brannerite-type magnesium metavanadate (C2/m); r²SCAN; a: 9.327 Å; lattice constant b: 3.439 Å; unit cell dimension c: 6.784 Å; β angle: 111.58 deg [experiment: a = 9.28, b = 3.501, c = 6.731 Å (powder, X-ray diffraction, on the paper's own axes)]
RbPSe$_6$ (Pca2$_1$); HSE; a: 12.226 Å; lattice constant b: 7.095 Å; unit cell dimension c: 11.741 Å [experiment: a = 11.776, b = 6.858, c = 11.46 Å (293 K, diffraction, on the paper's own axes)]
spinel MnFe2O4 (Fd-3m); B3LYP; a: 8.569 Å [experiment: a = 8.499 Å (jacobsite, spinel, 298 K, X-ray diffraction)]
NaSb (P2$_1$/c); AM05; a: 6.756 Å; lattice constant b: 6.359 Å; unit cell dimension c: 12.446 Å; β angle: 117.36 deg [experiment: a = 6.8, b = 6.34, c = 12.48 Å (experimental cell quoted from Crystal Structures 1, on the paper's own axes)]
Zn2MoO4(SeO3) (P21); BLYP (remark: it relaxed far from the starting structure); a: 5.427 Å; lattice constant b: 9.519 Å; unit cell dimension c: 7.764 Å; β angle: 87.75 deg
L12 Mn$_3$Ir; r²SCAN+rVV10; a: 3.800 Å [experiment: a = 3.78 Å (L12 (AuCu3 type))]
B20 cobalt monosilicide (P2$_1$3); vdW-DF3-opt2; a: 4.414 Å [experiment: a = 4.444 Å (cubic chiral B20 (FeSi type), single crystal, 300 K, single-crystal X-ray diffraction)]
antifluorite Na2S (Fm-3m); r²SCAN+D4; a: 6.494 Å [experiment: a = 6.53 Å (fluorite, X-ray diffraction)]
α-iron tetraphosphide (P2$_1$/c); GGA-PBEsol; a: 4.572 Å; lattice constant b: 13.551 Å; unit cell dimension c: 6.943 Å; β angle: 101.45 deg
Ni$_2$TaAl (Fm$\bar{3}$m); HSE; a: 5.933 Å [experiment: a = 5.96 Å]
sphalerite-type cadmium(II) telluride; HSE; a: 6.565 Å [experiment: a = 6.48 Å (zincblende, 300 K)]
NbRh3 (Pm-3m); LAK; a: 3.924 Å [experiment: a = 3.865 Å (L1_2)]
GdNi (Cmcm); r²SCAN; a: 3.793 Å; lattice constant b: 10.389 Å; unit cell dimension c: 4.161 Å [experiment: a = 3.778, b = 10.365, c = 4.221 Å (diffraction, on the paper's own axes)]
Rh$_2$TiSn (I4/mmm); GGA-PBE; a: 4.146 Å; unit cell dimension c: 7.379 Å
DyCuGe (P6$_3$mc); vdW-DF2; a: 4.361 Å; unit cell dimension c: 7.508 Å [experiment: a = 4.231, c = 7.179 Å (polycrystal, 300 K, powder XRD)]
MnIrSn (F-43m); r²SCAN; a: 6.136 Å [experiment: a = 6.182 Å (diffraction)]
zinc-blende indium(III) phosphide; B3LYP; a: 5.986 Å [experiment: a = 5.868 Å (300 K)]
NdB$_6$ (neodymium hexaboride) (Pm$\bar{3}$m); r²SCAN+D3; a: 4.115 Å [experiment: a = 4.128 Å]
CeRhAs (Pnma); BLYP; a: 7.945 Å; lattice constant b: 4.565 Å; unit cell dimension c: 7.236 Å [experiment: a = 7.535, b = 4.308, c = 7.365 Å (diffraction, on the paper's own axes)]
In4Te3 (Pnnm); B3LYP (remark: it relaxed far from the starting structure); a: 13.389 Å; lattice constant b: 17.484 Å; unit cell dimension c: 4.503 Å [experiment: a = 12.749 Å (single crystal, single-crystal X-ray diffraction, on the paper's own axes)]
defect chalcopyrite HgIn2Te4 (I-4); revPBE+D3; a: 6.204 Å; unit cell dimension c: 12.351 Å [experiment: a = 6.186, c = 12.37 Å (defect chalcopyrite, 298 K, structure assignment uncertain)]
VCo$_3$ (P6$_3$/mmc); optB86b-vdW; a: 4.937 Å; unit cell dimension c: 12.031 Å [experiment: a = 5.032, c = 12.27 Å (diffraction)]
Bi12TiO20 (I23); r²SCANh; a: 10.195 Å [experiment: a = 10.188 Å (X-ray diffraction)]
NdIr2 (Fd-3m); AM05; a: 7.578 Å [experiment: a = 7.605 Å (C15 Cu2Mg type)]
Fe2Ge3 (P-4c2); B3LYP; a: 5.776 Å; unit cell dimension c: 9.302 Å [experiment: a = 5.599, c = 8.953 Å (single crystal, 298 K, single-crystal X-ray diffraction)]
Ba$_2$GdInTe$_5$ (Cmc2$_1$); vdW-DF2; a: 4.714 Å; lattice constant b: 21.096 Å; unit cell dimension c: 14.741 Å [experiment: a = 4.501 Å (153 K, X-ray diffraction, on the paper's own axes)]
Pd$_2$TiIn (Fm$\bar{3}$m); r²SCAN+rVV10; a: 6.376 Å [experiment: a = 6.365 Å]
Bi$_2$MnTe$_4$ (manganese bismuth telluride) (R$\bar{3}$m); r²SCAN; a: 4.337 Å; unit cell dimension c: 42.743 Å [experiment: a = 4.334, c = 40.91 Å (diffraction)]
AlB2-type lutetium diboride; r²SCAN; a: 3.236 Å; unit cell dimension c: 3.703 Å [experiment: a = 3.246, c = 3.704 Å (hexagonal)]
YbAgGe (P$\bar{6}$2m); optB86b-vdW; a: 7.075 Å; unit cell dimension c: 4.241 Å [experiment: a = 7.05, c = 4.14 Å (ZrNiAl type, 298 K)]
cubic CaTiO3 (Pm-3m); HSE; a: 3.842 Å [experiment: a = 3.81 Å (E2_1 (perovskite type))]
NbS$_2$Cl$_2$ (C2/m); DFT-LDA; a: 6.093 Å; lattice constant b: 10.973 Å; unit cell dimension c: 6.425 Å; β angle: 109.10 deg [experiment: a = 6.278, b = 11.091, c = 6.693 Å (crystal structure determination, on the paper's own axes)]